Simulation summary

formula, symmetry, case, experiment, method, remark, result
half-Heusler YNiBi, F-43m, at 8 GPa, "YNiBi (F-43m) at ambient pressure: hole mass = 0.4 m_e (powder, 300 K, density-of-states mass from Seebeck and Hall data)", GGA-PBEsol, doubtful: the gap is so narrow that the bands may be inverted, hole mass (harmonic mean over directions) 0.228 m_e
monoclinic YAgSe2, "P2/m, no. 10", -, -, r²SCAN, -, hole mass (harmonic mean over directions) 0.688 m_e
orthorhombic Mg2TeO5, "Cmcm, no. 63", -, -, GGA-PBEsol, -, hole mass (harmonic mean over directions) 2.373 m_e; longitudinal speed of sound in a polycrystal 6.917 km/s
orthorhombic ordered GeSe0.25Te0.75, "Cmmm, no. 65", -, -, HLE17, doubtful, hole mass (harmonic mean over directions) 0.057 m_e
Co2Ir2Sb4TeSe3, P1, -, -, GGA-PBEsol, doubtful, hole mass (harmonic mean over directions) 0.325 m_e
trigonal ScGaAlN3, "P-3m1, no. 164", -, -, r²SCAN, -, hole mass (harmonic mean over directions) 0.633 m_e
tetragonal Li2ZnGeS4, "I-42m, no. 121", -, -, r2SCAN-L, doubtful, hole mass (harmonic mean over directions) 1.466 m_e
trigonal HfZrTi2S8, "P3m1, no. 156", -, -, MGGAC, -, hole mass (harmonic mean over directions) 0.865 m_e
ZnSnS2, C2/m, -, -, HSEsol, doubtful: the gap is so narrow that the bands may be inverted, hole mass (harmonic mean over directions) 0.311 m_e
monoclinic CsRb3Au2Bi2, "Pm, no. 6", -, -, GGA-PBEsol, doubtful, hole mass (harmonic mean over directions) 1.292 m_e
trigonal KLiPdCl6, "P312, no. 149", -, -, mBEEF, -, hole mass (harmonic mean over directions) 5.378 m_e
tetragonal Zn2SnS4, "I-4, no. 82", -, -, N12, -, hole mass (harmonic mean over directions) 0.506 m_e
monoclinic CaS2, "C2/c, no. 15", -, -, r2SCAN+D3(BJ)-ATM, doubtful, hole mass (harmonic mean over directions) 1.125 m_e
rhombohedral Ra4AsP3H4, "R3m, no. 160", -, -, r²SCAN, -, hole mass (harmonic mean over directions) 0.356 m_e; highest zone-centre vibration of the computed cell 2219 cm⁻¹; energy of mixing from RaAsH and RaPH in the R3m structure 1.805 meV/atom
tetragonal CsRbCa2Sb2, "P4mm, no. 99", -, -, LDA, -, hole mass (harmonic mean over directions) 0.800 m_e
tetragonal K2BaS2, "I4/mmm, no. 139", -, -, r²SCAN, -, hole mass (harmonic mean over directions) 7.143 m_e
hexagonal RbKNaAs, "P6_3mc, no. 186", -, -, LDA, doubtful: the gap is so narrow that the bands may be inverted, hole mass (harmonic mean over directions) 0.818 m_e
tetragonal ordered Mg0.2Zn0.8S, "I-4, no. 82", -, -, r2SCAN+D4, -, hole mass (harmonic mean over directions) 0.459 m_e
rhombohedral CdGa2SiO6, "R3, no. 146", -, -, SCAN, doubtful, hole mass (harmonic mean over directions) 1.990 m_e
tetragonal CaCdF4, "I4_1/amd, no. 141", -, -, GGA-PBEsol, doubtful, hole mass (harmonic mean over directions) 2.982 m_e
In3GaTeSeS2, Pm, -, -, r2SCAN+D3(BJ), -, hole mass (harmonic mean over directions) 0.897 m_e
rhombohedral ordered Cd0.2Zn0.8Te, "R3m, no. 160", -, -, r²SCAN, -, hole mass (harmonic mean over directions) 0.292 m_e
Rb2KCu3Cl6, C2/m, -, -, GGA-PBEsol, doubtful, hole mass (harmonic mean over directions) 3.712 m_e
rhombohedral Ti2Ge5C7, "R3m, no. 160", -, -, GFN1-xTB (tight binding), -, hole mass (harmonic mean over directions) 0.820 m_e